Q: What does PBEsol give for Sr$_{2}$TeSe$_{5}$ [#35]?
A: The volume is 25.5 Å³ per atom.

Q: What does PBEsol give for a neutral Sb vacancy in a sheet of TiSbSe4 (36-atom cell)?
A: The density of states within about 0.4 eV of the Fermi level is 0.328 states/eV per atom.

Q: What does HSE06 give for Si$_{4}$CSn$_{2}$Ge [#115]?
A: The calculated band gap is 0.00 eV.

Task: estimate the r2SCAN+rVV10 result for the (10$\bar{1}$1) face of Zn$_{3}$Ni$_{2}$Pd$_{2}$ [#166] (10.5 Å film).
Answer: work function 4.29 eV

Q: What does PBEsol give for P substituting for B in β-WB [Cmcm] (25% P)?
A: The density of states within about 0.4 eV of the Fermi level is 0.421 states/eV per atom.

Q: What does r2SCAN give for In at the Si position in C54 titanium disilicide [#70] (1 in 24)?
A: The density of states within about 0.4 eV of the Fermi level is 0.373 states/eV per atom.

Q: What does PBEsol give for a neutral missing Se atom (site 1 of 2) in dipotassium diselenide (KSe) [#189] (36-atom cell, K-rich)?
A: The formation energy is -1.07 eV.

Task: estimate the AM05 result for a neutral missing Rb atom in Cu$_{3}$K$_{2}$RbAs$_{2}$ [#166] (32-atom cell, from the pure elements) (remark: doubtful: it includes the strain energy of another functional's geometry).
Answer: formation energy 1.45 eV

Q: What does TM give for the (11-20) surface of YGaN2 [P3m1] (3.5 Å film)?
A: The surface energy is 1.03 J/m².

Task: estimate the SG4 result for P substituting for Te (next to 2 Cd and 2 Zn) in CdZn2SeTe2 [Cm] (1 in 12) (remark: doubtful: it includes the strain energy of another functional's geometry).
Answer: substitution energy 1.13 eV

Q: What does r2SCAN give for Al$_{3}$Ga$_{2}$InScN$_{7}$ [#8]?
A: The hole mass (harmonic mean over directions) is 1.142 m_e and the energy of mixing from ScGa3Al3N7 and ScIn3Al3N7 in the Cm structure is 3.146 meV/atom.

Task: estimate the PBEsol result for the neutral H interstitial in Ga$_{6}$NAs$_{4}$Sb [#8] (36-atom cell).
Answer: density of states within about 0.4 eV of the Fermi level 0.088 states/eV per atom

In the lab, BaSnO3 (cubic perovskite, Pm-3m) shows a band gap of 2.99 eV (single crystal, 298 K, indirect, melt-grown, undoped, optical absorption).
Task: estimate the r2SCAN result for Ga at the Sn position in cubic barium stannate [#221] (1 in 8).
Answer: calculated widest gap near the Fermi level 1.695 eV and calculated gap between filled and empty levels 0.000 eV

Q: What does HISS give for the (100) face of MoTi$_{4}$N$_{4}$ [#87] (6.6 Å film) (remark: doubtful: it includes the strain energy of another functional's geometry)?
A: The surface energy is 2.60 J/m².

Q: What does HSE06 give for ZrNi2Sn [P63/mmc]?
A: The density of states within about 0.2 eV of the Fermi level is 0.522 states/eV per atom.

Task: estimate the r2SCAN result for ScAsO3 [R3m].
Answer: elastic constant C33 95.92 GPa, elastic constant C44 24.45 GPa, Poisson's ratio (Hill average) 0.342, longitudinal speed of sound in a polycrystal 5.986 km/s, transverse speed of sound in a polycrystal 2.930 km/s and elastic Debye temperature 400.7 K

Task: estimate the HSE06 result for a (001) film of IrLaGe$_{2}$ (about 9 Å thick, with Pt for the outermost Ir).
Answer: work function 3.98 eV

Q: What does SevenNet-l3i5 (machine-learned potential) give for SrCa3Sn2O8 [Amm2]?
A: The volume is 14.5 Å³ per atom.

Q: What does r2SCAN give for the (11-20) surface of BaPtZn [P-6m2] (13.2 Å film)?
A: The mean distance to the nearest neighbour is 2.763 Å, the distance between the film's outermost nuclei is 11.08 Å and the shortest distance between two atoms is 2.455 Å.

Task: estimate the LDA result for MgCa$_{3}$O$_{8}$ [#148] (remark: doubtful: it includes the strain energy of another functional's geometry).
Answer: energy of mixing from MgO2 and CaO2 in the Pa-3 structure 17.96 meV/atom

Q: What does PBEsol+D3(BJ) give for a sheet of Sb$_{2}$SSeI$_{2}$ [#6] (2 layers) (remark: doubtful)?
A: The ionization potential is 5.61 eV.

Q: What does N12 give for Ti$_{4}$C$_{3}$Bi [#166] (remark: doubtful: the average over energy may be far from the value at the Fermi level itself, and can even change the other way)?
A: The density of states within about 0.4 eV of the Fermi level is 0.567 states/eV per atom.

Task: estimate the SOGGA11 result for Br at the S position (6-fold site) in Nb$_{3}$S$_{4}$ [#176] (4.17% Br).
Answer: density of states within about 0.4 eV of the Fermi level 0.432 states/eV per atom

Q: What does r2SCAN give for a (101) film of HgTi (about 14 Å thick, with Ag for the outermost Hg)?
A: The density of states within about 0.2 eV of the Fermi level is 0.734 states/eV per atom, the spin polarisation near the Fermi level is 14.20 % and the largest spin moment on one atom is 1.266 μB.

Task: estimate the TM result for NbTaTi$_{2}$Te$_{2}$ [#99] (remark: doubtful: it includes the strain energy of another functional's geometry).
Answer: energy of mixing from TiNbTe and TiTaTe in the P4/nmm structure -0.216 meV/atom

Task: estimate the HISS result for BaGa4O7 [P63/m].
Answer: mean electron effective mass 0.35 electron masses

Task: estimate the HSE06 result for Zn substituting for Al in TiAlN2 [I-42d] (1 in 8) (remark: doubtful: the cells may differ in a second way, such as a distortion that only some of them made, so their differences needn't come from the stated change).
Answer: substitution energy 1.21 eV

Q: What does PBEsol give for the (100) face of Sn$_{2}$Fe$_{4}$U [#136] (7.1 Å film)?
A: The mean distance to the nearest neighbour is 2.247 Å, the distance between the film's outermost nuclei is 7.201 Å and the shortest distance between two atoms is 2.031 Å.

Task: estimate the r2SCAN result for the (100) face of MnSc$_{2}$Ge$_{2}$ [#127] (9.8 Å film) (remark: not the ground state).
Answer: work function 3.33 eV

Q: What does PET-OMat-S (machine-learned potential) give for the (11$\bar{2}$0) face of TiWSiC$_{3}$ [#156] (7.9 Å film)?
A: The surface energy is 1.76 J/m².

Experimentally, Ga3AlN4 (alloy, P63mc) has a band gap of 3.95 eV (film, 106 nm, 300 K, spectroscopic ellipsometry).
Q: What does HISS+SOC give for Ga3AlN4 [Fmm2]?
A: The calculated widest gap near the Fermi level is 4.649 eV and the calculated gap between filled and empty levels is 4.649 eV.

Q: What does r2SCAN give for the (110) face of Ag$_{2}$ZrHf [#99] (12.1 Å film)?
A: The work function is 4.22 eV.